First-principles data

When monoclinic Na5AgF6 (P2/m) is calculated with PET-MAD-S 1.6 (machine-learned potential) (remark: without LO-TO splitting), the highest zone-center phonon frequency is 367 cm⁻¹.
We ran r²SCAN on α-Mg3Sb2 (-1.5% biaxial strain in the (0001) plane) (remark: without LO-TO splitting) and found that its highest zone-center phonon frequency is 259 cm⁻¹.
When cubic Cs2GeCl6 (Fm-3m) (-1.5% biaxial strain in the (001) plane) is calculated with PBE (remark: without LO-TO splitting), the highest zone-center phonon frequency is 287 cm⁻¹.
In experiments on unstrained InSb (zincblende, F-43m), the highest zone-centre phonon is 179.6 cm⁻¹ (300 K, polarized micro-Raman). When rock-salt InSb (Fm-3m) (-1% uniaxial strain along [111]) is calculated with PBEsol (remark: without LO-TO splitting), the highest zone-center phonon frequency is 111 cm⁻¹.
We ran PBE on orthorhombic ordered Ge0.5Si0.5O2 (Cmmm) (+3.38% shear strain between [001] and [100]) (remark: without LO-TO splitting) and found that its highest zone-center phonon frequency is 854 cm⁻¹.
When a nanosheet of MoS2 is calculated with PBE (remark: without LO-TO splitting), the highest zone-center phonon frequency is 459 cm⁻¹.
When orthorhombic Nb2CuAl (Pmmm) (+2% biaxial strain in the (001) plane) is calculated with rev-vdW-DF2 (remark: without LO-TO splitting), the highest zone-center phonon frequency is 330 cm⁻¹.
We ran PBE+rVV10L on α-SnO (P4/nmm) (-2.25% biaxial strain in the (001) plane) (remark: without LO-TO splitting) and found that its highest zone-center phonon frequency is 484 cm⁻¹.
When In2AlAs3 (I-4m2) is calculated with PET-OMAD-S (machine-learned potential) (remark: without LO-TO splitting), the highest zone-center phonon frequency is 338 cm⁻¹.
We ran MACE-MPA-0 (machine-learned potential) on tetragonal La2NiSiO6 (P4/mmm) (remark: not the ground state; without LO-TO splitting) and found that its highest zone-center phonon frequency is 807 cm⁻¹.
We ran LDA on cubic Ge5C3 (P-43m) (remark: without LO-TO splitting) and found that its highest zone-center phonon frequency is 627 cm⁻¹.
We ran PBE on a sheet of Bi2Se3 (remark: without LO-TO splitting) and found that its highest zone-center phonon frequency is 175 cm⁻¹.
We ran PET-OMat-S (machine-learned potential) on orthorhombic Ru3NiSi8 (Cmmm) (remark: without LO-TO splitting) and found that its highest zone-center phonon frequency is 355 cm⁻¹.
When rhombohedral ordered Sc0.5In0.5N (R-3m) (-2% biaxial strain in the (10-10) plane) is calculated with PBEsol (remark: without LO-TO splitting), the highest zone-center phonon frequency is 601 cm⁻¹.
We ran MACE-MPA-0 (machine-learned potential) on trigonal MnFe2CuGe2 (P3m1) (remark: without LO-TO splitting) and found that its highest zone-center phonon frequency is 233 cm⁻¹.
We ran PET-OMat-S+D3(BJ) (machine-learned potential) on Hg2ZnSe3 (I-4m2) (remark: without LO-TO splitting) and found that its highest zone-center phonon frequency is 199 cm⁻¹.
We ran SevenNet-0 (machine-learned potential) on Sn2NbTiO6 (I4mm) (remark: doubtful: it relaxed to a cell whose proportions differ from the given one's by over 8%; without LO-TO splitting) and found that its highest zone-center phonon frequency is 848 cm⁻¹.
When orthorhombic B2Al3P2As3 (Imm2) is calculated with revPBE+D3(BJ) (remark: without LO-TO splitting), the highest zone-center phonon frequency is 653 cm⁻¹.
Experiment gives unstrained GaN (F-43m) a highest zone-centre phonon of 552 cm⁻¹. When zincblende GaN (F-43m) (+2.4% uniaxial strain along [001], other dimensions held) is calculated with revPBE+D3 (remark: without LO-TO splitting), the highest zone-center phonon frequency is 558 cm⁻¹.
When tetragonal ordered Hf0.5Ti0.5N (P4/nmm) (on the lattice of HfScN2) is calculated with PET-MAD-S 1.6 (machine-learned potential) (remark: without LO-TO splitting), the highest zone-center phonon frequency is 563 cm⁻¹.
We ran PET-OMat-S (machine-learned potential) on FeMn2Sn (Fm-3m) (remark: without LO-TO splitting) and found that its highest zone-center phonon frequency is 254 cm⁻¹.
We ran PBE on cubic ordered Sn0.125Si0.375Ge0.5 (P-43m) (remark: without LO-TO splitting) and found that its highest zone-center phonon frequency is 376 cm⁻¹.
When orthorhombic ordered PtGe0.5Si0.5 (Pmn2_1) is calculated with PBE (remark: without LO-TO splitting), the highest zone-center phonon frequency is 380 cm⁻¹.
In the lab, unstrained GaAs (F-43m) shows a highest zone-centre phonon of 269 cm⁻¹ (far-infrared ellipsometry). We ran PET-OMAD-S (machine-learned potential) on zincblende GaAs (-4.5% uniaxial strain along [111], other dimensions held) (remark: without LO-TO splitting) and found that its highest zone-center phonon frequency is 277 cm⁻¹.
We ran PBEsol on B1 GeC (-3% biaxial strain in the (001) plane) (remark: without LO-TO splitting) and found that its highest zone-center phonon frequency is 367 cm⁻¹.
Experiment gives GeTe (R3m) a highest zone-centre phonon of 123 cm⁻¹ (Raman). We ran PET-OMAD-S (machine-learned potential) on α-GeTe (R3m) (remark: without LO-TO splitting) and found that its highest zone-center phonon frequency is 107 cm⁻¹.
We ran PBEsol on tetragonal YSc2InN4 (I-4m2) (-2% uniaxial strain along [110]) (remark: without LO-TO splitting) and found that its highest zone-center phonon frequency is 512 cm⁻¹.
We ran PBEsol on tetragonal Mg7La (P4/mmm) (remark: without LO-TO splitting) and found that its highest zone-center phonon frequency is 239 cm⁻¹.
As measured, unstrained In0.5Ga0.5P (alloy, F-43m) has a highest zone-centre phonon of 372 cm⁻¹ (infrared transmission). When tetragonal ordered In0.5Ga0.5P (P-4m2) (on the lattice of InGaAs2) is calculated with vdW-DF2 (remark: without LO-TO splitting), the highest zone-center phonon frequency is 250 cm⁻¹.
When rhombohedral MgSnCS (R3m) is calculated with PET-MAD-S 1.6 (machine-learned potential) (remark: without LO-TO splitting), the highest zone-center phonon frequency is 672 cm⁻¹.
When tetragonal ordered Sc0.5Al0.5N (P4/mmm) (+1.5% biaxial strain in the (100) plane) is calculated with PBE (remark: without LO-TO splitting), the highest zone-center phonon frequency is 584 cm⁻¹.
We ran PBEsol on Si2N2O (Cmc21) (remark: without LO-TO splitting) and found that its highest zone-center phonon frequency is 1059 cm⁻¹.